DFT results

Task: estimate the TASK result for rhombohedral CdInPS(11-20) surface in R3m, #160 (6.2 Å thick layer).
Answer: ionisation energy 5.8 eV

Q: What does HISS give for Br replacing Se in a sheet of SnZnSSe (with 11.1% bromine) (remark: doubtful)?
A: The ionisation energy is 4.4 eV.

Task: estimate the HSE06 result for tetragonal K2MnI5(100) surface in I4mm, #107 (4.2 Å thick layer).
Answer: ionisation energy 6.5 eV

Q: What does mTASK give for an isolated sheet of orthorhombic ScTeI in Pmmn, #59 (3 ML)?
A: The ionisation energy is 5.5 eV.

Q: What does LDA give for rutile TiO2(001) surface (5.9 Å thick layer)?
A: The ionisation energy is 6.9 eV.
Experimentally, it has an ionisation energy of 7.36 eV (single crystal, (001) face, photoelectron spectroscopy).

Task: estimate the LDA result for orthorhombic K2PdS2(100) surface in Immm, #71 (7.2 Å thick layer).
Answer: ionisation energy 3.3 eV

Q: What does LDA give for orthorhombic CsRbTlBi(010) surface in Imm2, #44 (15.7 Å thick layer)?
A: The ionisation energy is 2.5 eV.

Q: What does r2SCAN give for orthorhombic Rb2PbO3(110) surface in Pnma, #62 (7.9 Å thick layer)?
A: The ionisation energy is 4.5 eV.

Q: What does HSE06 give for orthorhombic Ca2SnS4(100) surface in Pbam, #55 (17.6 Å thick layer)?
A: The ionisation energy is 6.0 eV.

Q: What does r2SCAN give for the (001) surface of LiScF4 in I41/a (10.0 Å film)?
A: The ionisation energy is 9.7 eV.

Task: estimate the PBEsol+D3 result for orthorhombic CsO2Cl(100) surface in Cmcm, #63 (16.2 Å thick layer).
Answer: ionisation energy 4.4 eV

Task: estimate the LDA result for trigonal KNaTeBr6(11-20) surface in P312, #149 (11.0 Å thick layer).
Answer: ionisation energy 6.1 eV

Task: estimate the LDA result for the (001) surface of Cs2CaF4 in I4/mmm (14.7 Å film).
Answer: ionisation energy 6.1 eV

Q: What does TASK give for cubic KTlCl2(110) surface in Fm-3m, #225 (8.0 Å thick layer)?
A: The ionisation energy is 6.0 eV.

Task: estimate the PBEsol result for the (110) surface of HgZnSe2 in I-42d (4.2 Å film).
Answer: ionisation energy 5.6 eV

Q: What does HSE06 give for monoclinic In2Ga3P4As(010) surface in Cm, #8 (4.0 Å thick layer)?
A: The ionisation energy is 5.9 eV.